First-principles data

With WC, we obtain for WCu3 (space group Fm-3m) (-3.6% equibiaxial strain in (001), other strain components zero) a computed VBM–CBM gap of 0.00 eV.
Calculations on Ag8CuSn3 (space group P3m1) with HSE06 yield a computed VBM–CBM gap of 0.00 eV.
Calculations on GaBN2 (space group P3m1) with QSGW yield a computed VBM–CBM gap of 5.56 eV.
With HSE06@PBE, we obtain for SnO (space group Cmce) a computed VBM–CBM gap of 2.09 eV. Experiment gives SnO (P4/nmm) a band gap of 0.7 eV.
Calculations on Li3AgLu4S8 (space group P-3m1) with optPBE-vdW yield a computed VBM–CBM gap of 1.63 eV.
With HSE06, we obtain for Pb7SSe5Te (space group R3m) a computed VBM–CBM gap of 0.83 eV.
With PBEsol, we obtain for PtNi7 (space group P-6m2) ([11-20] axis strained by +1.5%, remaining dimensions unchanged) a computed VBM–CBM gap of 0.00 eV.
With HSE06+D3(BJ), we obtain for Nb5Te2 (space group I4/mmm) a computed VBM–CBM gap of 0.00 eV.
With CAM-B3LYP, we obtain for C2H6Hg (space group P2_1/c) a computed VBM–CBM gap of 8.16 eV.
With PBEsol, we obtain for Li2BaCd2Ge2 (space group R-3m) (uniaxially strained by +2% along [1-100]) a computed VBM–CBM gap of 0.00 eV.
Calculations on ordered NbSe0.75S1.25 (space group Cm) (Cm atomic arrangement with 58% mixed pairs) with HISS yield a computed VBM–CBM gap of 0.00 eV.
Calculations on chalcopyrite AgGaTe2 (at a pressure of 2 GPa) with r²SCAN yield a computed VBM–CBM gap of 0.86 eV. Measurements on AgGaTe2 (I-42d) at ambient pressure find a band gap of 1.15 eV.